First-principles data

Within PET-OMat-S (machine-learned potential), Ti2VGe6 (C222) is found to have an average volume per atom of 15.7 Å3/atom.

The (1 1 0) surface plane of orthorhombic In₂PAs (Pmn2₁, no. 31) (8.2 Å film) was studied in HISS, where its ionization potential (IP) equals 5.36 eV.

In the lab, undoped LiNb3O8 (P21/c) shows a band gap of 3.76 eV (powder, diffuse reflectance). Within r2SCAN+rVV10, a substitutional Na impurity at the Li site (Na_Li) in monoclinic LiNb₃O₈ (Cm, no. 8) (1 in 4) is found to have a calculated widest DOS gap near the Fermi level EF of 2.769 eV and a calculated occupied-unoccupied gap of 2.769 eV.

Within LAK, orthorhombic PbSn₂S₂Se (Cmc2₁, no. 36) is found to have a mh* (harmonic average over directions) of 0.379 m_0.

Within DFT (PBEsol), Pb substituting for Sn in SnInO4 (I-4m2) (1 in 5) is found to have a DOS within ~0.4 eV of EF of 1.097 states/eV per atom.

Within EAM (force field), orthorhombic Ag₅Pd₃Al (Imm2, no. 44) is found to have an average volume per atom of 16.0 Å3/atom.

Within hybrid DFT (HSE06), the (11-20) surface plane of trigonal MnFePdNi (P3m1, no. 156) (5.1 Å film) (remark: doubtful) is found to have an electron work function of 4.21 eV.

Within hybrid DFT (HSE06), the (11-20) surface plane of rhombohedral Hf₂AsP (R3m, no. 160) (7.3 Å film) (remark: doubtful: it includes the strain energy of another functional's geometry) is found to have a γ_surf of 1.85 J m-2.